Within HSE06+D3(BJ), the V_Zr⁰ defect in ZrSHCl (R3m) (cell size N_atoms = 28) (remark: doubtful: the moment doesn't fit the electron count, so bands are partly filled on this k-mesh) is found to have a theoretical largest spacing between adjacent energy levels near the Fermi level of 2.551 eV, a theoretical HOMO-LUMO gap of 0.000 eV, a total spin magnetic moment of the cell of 0.500 μ_B and a maximum site-projected spin moment of 0.072 μ_B.
Within rVV10, Fe3GeTe2 (P63/mmc) is found to have a magnetic moment per atom of 1.07 μB per atom. In experiments on Fe3GeTe2 (P63/mmc), the saturation moment per atom is 0.7391 μB (2 K, vibrating-sample magnetometry).
Ti₂MoWGe₄Si₄ (C222) was studied in BLYP, where its theoretical bandgap equals 0.00 eV.
The Sb_Ag defect (site 1 of 2) in 4H-Ag (substituted fraction x = 1/36) was studied in GGA-PBEsol, where its D(E) averaged from about 0.4 eV below to about 0.4 eV above E_F equals 0.283 states/eV per atom.
Within HSE, the In_Bi defect in Sr₅Ga₅Bi (P-6m2) (substituted fraction x = 1/4) is found to have a D(E) averaged from about 0.4 eV below to about 0.4 eV above E_F of 0.240 states/eV per atom.
Within PET-OMAD-S (machine-learned potential), HfTa₃Si₂ (Fmm2) is found to have a bulk modulus of 176 GPa.
Within rev-vdW-DF2, the Hf_Zr defect (next to 2 In and 10 Zr) in Zr₅In (P-62m) (substituted fraction x = 1/30) is found to have a D(E) averaged from about 0.4 eV below to about 0.4 eV above E_F of 1.041 states/eV per atom.
The (100) surface of Cd₄ZnSeTe₄ (I-4m2) (4.5 Å thick film) was studied in optPBE-vdW, where its theoretical bandgap equals 1.67 eV.
The Irᵢ⁰ defect in Mg₃Y₃IrPt₂ (P31m) (27 atoms per supercell, pure elements as reference) was studied in HSE (remark: doubtful: it includes the strain energy of another functional's geometry), where its defect formation enthalpy ΔH_f equals 1.64 eV.
HfN (P6₃/mmc) was studied in vdW-DF-cx, where its D(E) averaged from about 0.2 eV below to about 0.2 eV above E_F equals 0.258 states/eV per atom.
Hf₃ZrO₈ (Pm) was studied in DD-PBE0, where its theoretical largest spacing between adjacent energy levels near the Fermi level equals 4.956 eV and its theoretical HOMO-LUMO gap equals 4.956 eV.
Within EAM (force field), Cu₂Co₈Ni (C2/m) is found to have an average volume per atom of 11.2 Å^3/atom.
The (11-20) surface of IrCo₂NiGa₄ (R-3m) (4.1 Å thick film) was studied in PBEsol+DMFT, where its maximum dynamically screened moment of a d shell in the paramagnetic state equals 0.847 μ_B, its highest instantaneous on-site magnetic moment of the d electrons equals 1.561 μ_B and its mass enhancement factor equals 2.097.
Ag₂GeTe₃ (Cmc2₁) was studied in GGA-PBEsol, where its average volume per atom equals 30.3 Å^3/atom.
Within PET-MAD-S 1.6+D3(BJ) (machine-learned potential), Al₂BP₂As (I-4m2) is found to have a second-order elastic constant C44 of 72.66 GPa, a Poisson's ratio (Voigt–Reuss–Hill average) of 0.242, a Vickers hardness H_V from an empirical formula of 9.104 GPa, a polycrystalline longitudinal sound velocity of 7.530 km s⁻¹, a S-wave velocity of the polycrystalline material of 4.391 km s⁻¹ and a Debye temperature from elastic constants of 554.9 K.
A film with its surfaces parallel to the (100) planes of MgScHf (approximately 8 Å thick) was studied in HSE12+SOC, where its work function Φ equals 3.25 eV.
Within r²SCAN, Fe substituting for Mn in MnCo2 (Fd-3m) (1 in 8) (remark: doubtful: it includes the strain energy of another functional's geometry) is found to have a substitution energy E_sub of 0.51 eV.
MnO (P4₂/mmc) was studied in r²SCAN, where its D(E) averaged from about 0.4 eV below to about 0.4 eV above E_F equals 0.443 states/eV per atom, its spin polarisation in the vicinity of the Fermi level equals 33.15 % and its maximum site-projected spin moment equals 3.444 μ_B. In the lab, MnO (rhombohedrally distorted rocksalt, antiferromagnetic, Fm-3m) shows an ordered moment of 4.55 μB (for Mn, 7.7 K, neutron powder diffraction).
Within TM, the Sb_As⁰ defect (site 2 of 3) in Ga₈P₂As₃Sb₃ (P3m1) (cell size N_atoms = 48) is found to have a theoretical HOMO-LUMO gap of 0.000 eV.
Within DFT-LDA, the P_S defect (site 1 of 2) in Cd₅S₃Se₂ (Immm) (substituted fraction x = 1/9) (remark: doubtful: it includes the strain energy of another functional's geometry) is found to have a substitution energy E_sub of 2.15 eV.
The (100) surface of Pd₄Ge (Cmmm) (4.0 Å thick film) was studied in mBEEF, where its theoretical bandgap equals 0.00 eV.
Within HSE, the (110) surface of HfIrCuAl (F-43m) (4.4 Å thick film) is found to have a D(E) averaged from about 0.2 eV below to about 0.2 eV above E_F of 0.778 states/eV per atom.
Within MGGAC, Sc2GeO2 (I4/mmm) is found to have a reflectance at 589 nm of 3.786 %, an index of refraction n for 589 nm light of 1.205, a 589 nm extinction coefficient of 0.384, an index of refraction n for 193 nm light of 1.306 and a 193 nm extinction coefficient of 1.220.
Within r²SCAN, P substituting for N in Hf6InN (R-3) (1 in 4) (remark: doubtful) is found to have a substitution energy E_sub of 2.39 eV.
RhBiS₂ (R-3m) was studied in PET-OMat-S (machine-learned potential), where its ΔH_f equals -0.36 eV atom⁻¹.
Within HLE17, the (110) surface of Al₂NP (Pmc2₁) (9.0 Å thick film) is found to have an E_vac − E_VBM of 6.47 eV.
The (110) surface of PdAu₂Sn₄ (C2/m) (11.7 Å thick film) was studied in r2SCAN+D3(BJ)-ATM, where its theoretical bandgap equals 0.00 eV.
Within GGA-PBEsol, Y2NBr3 (C2/m) is found to have an average volume per atom of 26.0 Å^3/atom.
B substituting for C in Nb2C (Pnma) (1 in 8) was studied in GGA-PBEsol, where its D(E) averaged from about 0.4 eV below to about 0.4 eV above E_F equals 0.586 states/eV per atom.
Within DFT-LDA, the Bᵢ⁰ defect in ScGe₃ (Cmcm) (32-atom simulation cell, Sc-rich chemical potentials) (remark: doubtful: it includes the strain energy of another functional's geometry) is found to have a defect formation enthalpy ΔH_f of 1.21 eV.
The Cd_Cu defect in Cu₂ZnI₄ (I-42m) (substituted fraction x = 1/10) was studied in PBEsol+SOC (remark: doubtful: the moment doesn't fit the electron count, so bands are partly filled on this k-mesh), where its total spin magnetic moment of the cell equals 0.741 μ_B, its maximum site-projected spin moment equals 0.201 μ_B and its maximum absolute local orbital moment equals 0.002 μ_B.
Within SevenNet-l3i5 (machine-learned potential), LiCu₂AgO₄ (Pmm2) (remark: doubtful: the cell and its end members may not have kept one structure) is found to have an energy of mixing ΔE_mix (reference states: Cu₃AgO₄ and Li₃AgO₄, both in space group Pmmm) of -81.81 meV/atom.